Calculated properties

According to r2SCAN+D4, Sr2Bi2O5 (No. 62) has a ΔH_f of -2.17 eV/atom.
At the r2SCAN+D4 level, chalcopyrite AgGaS2 (I-42d) shows a low-frequency dielectric constant of 8.9. Experimentally, it has a static permittivity of 8.41 (average over crystal directions).
According to PET-OMATPES (a learned potential that was trained on r2SCAN), at its own relaxed structure and not DFT's, Rh2VSn (No. 139) has an atomic volume of 15.2 Å3/atom. In the lab, Rh2VSn (I4/mmm) shows a volume of 15.04 Å³/atom (diffraction).
According to revPBE+D3, NaH3Se2O6 (No. 14) has an atomic volume of 11.9 Å3/atom.